ZnSnO3 (C2/m) / HSEsol / theoretical minimum direct energy gap 2.294 eV [observed: ZnSnO3 (R-3): band gap 3.7 eV (powder, optical absorption)]
SnGeSi₄ (Imm2, no. 44), -1.5% isotropic strain within the (001) plane / HSE06@PBE (remark: doubtful: the step to a band edge, which was taken from another method's bands, may not hold here) / theoretical minimum direct energy gap 0.968 eV